Calculated properties

MgAl2SiO6 (P-3m1, trigonal), +1.5% biaxial strain in the (0001) plane by r2SCAN0 → calculated band gap Eg 3.87 eV
tetragonal strontium magnesium molybdate, +1.2% uniaxial strain along [100] by HSEsol → calculated band gap Eg 3.52 eV [expt.: unstrained Sr2MgMoO6 (I4/m): band gap 2.7 eV (powder, diffuse reflectance)]
MoCo2B4 (Immm, orthorhombic), +1.5% biaxial strain in the (010) plane by DFT-PBEsol → calculated band gap Eg 0.00 eV
GeSi9 (I-4m2, tetragonal) by TPSS → calculated band gap Eg 0.57 eV